[DFT-r2SCAN] ThRb₂F₆ (P-62m, no. 189), in the unit cell of K₂ThF₆: static dielectric constant = 6.7
[DFT-r2SCAN] α-LiH₂N: static dielectric constant = 6.3
[DFT-PBEsol] KH2PO3S (Cm): static dielectric constant = 6.9
[DFT-PBEsol] glaserite-type MgBaNa₂P₂O₈ (P-3m1, no. 164): static dielectric constant = 11.6
[PBE+D3(BJ)] MoWS₃Se (P3m1, no. 156) (remark: doubtful): static dielectric constant = 12.9
[DFT-PBEsol] GaN, (0001) biaxial strain, ε = -0.5%: static dielectric constant = 10.3 [observed: unstrained GaN (P63mc): static permittivity 9 (300 K)]
[DFT-PBEsol] TiZrHf₂O₈ (P-42m, no. 111): static dielectric constant = 31.2
[DFT-PBEsol] YAgTe2 (P-421m), +1% uniaxial strain along [110] (remark: doubtful): static dielectric constant = 19.4
[DFT-r2SCAN] SrKCO₃F (P-6m2, no. 187): static dielectric constant = 11.2
[DFT-PBE] In₂YN₃ (P-3m1, no. 164) (remark: doubtful): static dielectric constant = 45.1
[DFT-PBEsol] ordered Sn₀.₅Ge₀.₅O₂ (Cmmm, no. 65), (001) biaxial strain, ε = +2% (remark: doubtful): static dielectric constant = 14.6
[DFT-PBE] h-ScN (P6₃/mmc, no. 194) (remark: doubtful): static dielectric constant = 34.7 [observed: ScN (Fm-3m): static permittivity 29.5 (film, spectroscopic ellipsometry)]
[DFT-PBEsol] BC2N (P2221), +1% uniaxial strain along [001]: static dielectric constant = 6.7
[DFT-PBE] LiF, uniaxially strained by +0.5% along [001]: static dielectric constant = 10.4 [observed: unstrained LiF (Fm-3m): static permittivity 9 (298 K)]
[DFT-PBE] ScB₂AlN₄ (P-42m, no. 111): static dielectric constant = 17.3
[DFT (LDA)] MgO (F-43m, no. 216): static dielectric constant = 5.7 [observed: MgO (Fm-3m): static permittivity 9.8 (bulk)]
[DFT-PBEsol] wurtzite AlN (P63mc), +2% biaxial strain in the (0001) plane, other dimensions held: static dielectric constant = 9.1 [observed: unstrained AlN (hexagonal, P63mc): static permittivity 8.9 (at 1 MHz)]
[DFT-PBEsol] PbZrBa₂O₆ (I4/m, no. 87): static dielectric constant = 32.1
[DFT-PBEsol] ordered AlP₀.₂₅As₀.₇₅ (R3m, no. 160), (0001) biaxial strain, ε = -1.5%: static dielectric constant = 11.1
[DFT-PBE] ordered Na₀.₇₅Li₀.₂₅I (P-43m, no. 215): static dielectric constant = 4.6
[DFT-PBEsol] ScInN2 (R-3m): static dielectric constant = 42.6
[DFT-r2SCAN] BeO (P4₂/mnm, no. 136), (001) biaxial strain, ε = -1%: static dielectric constant = 6.7 [observed: unstrained BeO (P63mc): static permittivity 6.5 (ceramic, at 1 MHz)]
[DFT-PBEsol] CdZnSeTe (P3m1, no. 156) (remark: doubtful): static dielectric constant = 11.3
[DFT-PBEsol] GeO₂ (I4₁/amd, no. 141), in the unit cell of TiO₂: static dielectric constant = 14.0 [observed: unstrained GeO2 (P42/mnm): static permittivity 14.5 (single crystal, in the basal plane, infrared reflectance)]